formula  symmetry  case  method  remark  result  experiment
La2PdCu  No. 123  -  AM05  -  computed band gap 0.00 eV  -
Li2O  Fm-3m  +3% uniaxial strain along [111]  rigid-ion Morse (force field)  -  energy relative to the unstrained cell 3.879 meV/atom; uniaxial stress, positive in tension 5.032 GPa  -
Sr6AlFeO2  No. 225  -  PBEsol  -  transverse speed of sound in a polycrystal 2.474 km/s; elastic Debye temperature 275.2 K  -
Fe2CoGa  F-43m  -  AM05  -  volume 11.2 Å³ per atom  Fe2CoGa (Fm-3m): volume 11.99 Å³/atom (diffraction)
Hf3Fe2Ni  P4/mmm  -  MACE-MPA-0 (machine-learned potential)  -  bulk modulus 134 GPa  -
MgY2S3  P-3m1  -  PBEsol  -  formation energy -1.91 eV per atom  -
Ba2Ga3Si  P6/mmm  -  PBEsol  -  density of states within about 0.4 eV of the Fermi level 0.515 states/eV per atom  -
B19 TiAu  -  +1% equibiaxial strain in (001)  EAM (force field)  without LO-TO splitting  highest zone-center phonon 207 cm⁻¹  -
RbK2TaSe4  I-42m  -  revPBE0  -  computed band gap 3.80 eV  -
LiZrIrNi  No. 216  -  rSCAN  -  computed band gap 0.00 eV  -
RbKCd2As2  No. 99  -  PBEsol  without LO-TO splitting  highest zone-center phonon 173 cm⁻¹  -
Ba2Rh2Si5Ge  No. 38  -  PBEsol  -  density of states within about 0.4 eV of the Fermi level 0.402 states/eV per atom; shear modulus (Hill average) 50.84 GPa; Young's modulus (Hill average) 130.2 GPa; highest zone-centre vibration of the computed cell 352.2 cm⁻¹; energy of mixing from BaRhGe3 and BaRhSi3 in the I4mm structure -6.713 meV/atom; Poisson's ratio (Hill average) 0.280  -
TiNb2Si2C5  R3m  -  HSE06  -  volume 12.3 Å³ per atom  -
TiPt4Al3  No. 123  -  PBEsol  -  formation energy -0.94 eV per atom  -
Zn2CdS2Se  Cmc21  -  HSE06  -  computed smallest direct gap 2.600 eV  -
Al3BN4  P-43m  -  rev-vdW-DF2  -  computed smallest direct gap 3.408 eV  -